DFT-LDA run on tetragonal Rh5Cd2SiB2 [P4/mbm] finished: bulk modulus = 248 GPa
r2SCAN+rVV10 run on monoclinic CsInS2 [C2/c] finished: bulk modulus = 28 GPa
r²SCAN run on rhombohedral Ti3Pt2C2 [R-3m] finished: bulk modulus = 218 GPa
r²SCAN run on tetragonal LaAc2V2N6 [P4/nmm] finished: bulk modulus = 151 GPa
r²SCAN run on rhombohedral Zr3Pt2C2 [R-3m] finished: bulk modulus = 187 GPa
r2SCAN+rVV10 run on monoclinic Hg5Cd12GeSe6S12 [Cm] finished: bulk modulus = 52 GPa
r²SCAN run on orthorhombic GdTiTaO6 [P212121] finished: bulk modulus = 189 GPa
r²SCAN run on half-Heusler TiCoSb finished: bulk modulus = 154 GPa
r²SCAN run on hexagonal W2Re5CN2 [P-6m2] finished: bulk modulus = 402 GPa
r²SCAN run on hexagonal YCo3B2 [P6/mmm], no spin finished: bulk modulus = 221 GPa
r2SCAN+rVV10 run on MgIn2Te3 [R3m] finished: bulk modulus = 34 GPa
r²SCAN run on o-Zr3N4 finished: bulk modulus = 217 GPa; vs experimental value: Zr3N4 (I-43d): bulk modulus = 217 GPa (give or take 20, corrected for porosity, by picosecond laser ultrasonics, on a porous, oxygen-bearing polycrystal)
r²SCAN run on monoclinic NaScHf2S6 [C2/m] finished: bulk modulus = 31 GPa
r2SCAN+U run on monoclinic Cu3Al4O8 [P21/c] finished: bulk modulus = 176 GPa
r²SCAN run on orthorhombic LaRuOsSi2 [Cmme] finished: bulk modulus = 133 GPa
r²SCAN run on rhombohedral ScZr3C3N [R3m] finished: bulk modulus = 219 GPa
r2SCAN+U run on orthorhombic FeVSi2O6 [Pna21] finished: bulk modulus = 95 GPa
GGA-PBEsol run on MgPt3Sn5 [Imm2] finished: bulk modulus = 105 GPa
r²SCAN run on orthorhombic Li5AlF8 [Pmc21] finished: bulk modulus = 57 GPa
r2SCAN+rVV10 run on triclinic Sr4Bi2ScAlO12 [P-1] finished: bulk modulus = 150 GPa
r²SCAN run on orthorhombic Ni8PdPt3Ir4O32 [Pmmm] finished: bulk modulus = 183 GPa
r²SCAN run on trigonal Ni6AuGe2 [P-3m1] finished: bulk modulus = 191 GPa
r2SCAN+rVV10 run on orthorhombic KLaCu2Sb2S6 [Pmn21] finished: bulk modulus = 36 GPa
r2SCAN+rVV10 run on trigonal Nb4In2C3 [P-3m1] finished: bulk modulus = 181 GPa